Computed values

[DFT (PBEsol)] Ta2V2C3 (space group R3m): density of states within about 0.2 eV of the Fermi level = 0.467 states/eV per atom
[r²SCAN+rVV10] ZrTaSnTe6 (space group Cm): formation energy = -0.53 eV per atom
[DFT (r2SCAN)] Hg2CdTe3 (space group I4/mmm): formation energy = -0.17 eV per atom
[HSE06+BSE] krypton (space group P6_3/mmc), external pressure of 0.5 GPa: binding energy of the lowest direct exciton = 1.669 eV, energy of the lowest bright exciton = 7.032 eV, refractive index at 589 nm with excitons = 1.539; vs experimental value: Kr (solid, Fm-3m) at ambient pressure: exciton binding energy 1.5 eV (Frenkel exciton ground state), refractive index 1.367 (at 589 nm, 67 K)
[r²SCAN+rVV10] cobalt digermanide (space group C2/m): density of states within about 0.2 eV of the Fermi level = 0.459 states/eV per atom
[DFT (r2SCAN)] Ca3MgO (space group Pm-3m): theoretical band gap = 0.00 eV
[hybrid DFT (HSE06)] Ag2Sb2MnSe6 (space group C2/c): theoretical band gap = 0.00 eV
[HISS] Sc3SnN2 (space group P6_3/mmc): bulk modulus = 150 GPa
[DFT (PBEsol)] HfZrZn12In2 (space group I4/mmm): density of states within about 0.4 eV of the Fermi level = 0.428 states/eV per atom, shear modulus (Hill average) = 30.31 GPa, Young's modulus (Hill average) = 81.41 GPa, elastic constant C11 = 166.8 GPa, elastic constant C12 = 33.91 GPa, elastic constant C13 = 69.94 GPa
[hybrid DFT (HSE06)] silica (space group P6_322), uniaxially strained by -0.8% along [0001]: lattice constant a = 5.107 Å, lattice constant c = 8.484 Å, density = 2.082 g/cm³, mean distance to the nearest neighbour = 1.601 Å, shortest distance from O to its first shell of neighbours = 1.596 Å, longest distance from O to its first shell of neighbours = 1.607 Å; vs experimental value: unstrained SiO2 (phase not stated): density 2.65 g/cm³ (crystalline); unstrained SiO2 (β-tridymite (intermediate), P6322): a = 5.01 Å
[r²SCAN+rVV10] BiSb3Se3 (space group R-3m), at the lattice parameters of BiSb3Te3: density of states within about 0.4 eV of the Fermi level = 0.123 states/eV per atom
[PET-OMat-S (machine-learned potential)] CZTS (space group Fmm2): formation energy = -0.47 eV per atom; vs experimental value: Cu2ZnSnS4 (I-4): formation enthalpy -0.6058 eV/atom